Na3ScBr6 in P2_1/c by HSE06 => volume 28.7 Å3/atom [experiment: Na3ScBr6 (P-31c): volume = 29.78 Å³/atom (diffraction)]
9R-BaSiO3 by r²SCAN => volume 11.8 Å3/atom
ZrMn6Ga2Sn4 in P6/mmm by r²SCAN => volume 18.0 Å3/atom
orthorhombic CuS by r²SCAN => volume 16.7 Å3/atom [experiment: volume = 16.71 Å³/atom (8 K, diffraction)]
Hf5GaSn3 in P6_3/mcm by r²SCAN => volume 20.6 Å3/atom
TaBe2 in Fd-3m by r²SCAN => volume 11.5 Å3/atom
HoAl3Cl12 in P3_112 by r²SCAN+rVV10 => volume 29.4 Å3/atom
La5Si3O in I4/mcm by r²SCAN => volume 26.1 Å3/atom
RbCaSb in P4/nmm by rev-vdW-DF2 => volume 40.0 Å3/atom
Ca4MnO5 in I4/m by r²SCAN+U => volume 13.2 Å3/atom
SrAl2Si2 in P-3m1 by r²SCAN => volume 22.6 Å3/atom
Fe4Co5 in I4/mmm by r²SCAN => volume 11.4 Å3/atom
Hg(OH)F in P2_12_12_1 by r²SCAN+rVV10 => volume 12.4 Å3/atom [experiment: volume = 12.59 Å³/atom (diffraction)]
Ti4ON in I41md by r²SCAN => volume 12.2 Å3/atom
RuGe2 in C2/m by r²SCAN => volume 15.6 Å3/atom
YAlTeO6 in P312 by r²SCAN => volume 11.9 Å3/atom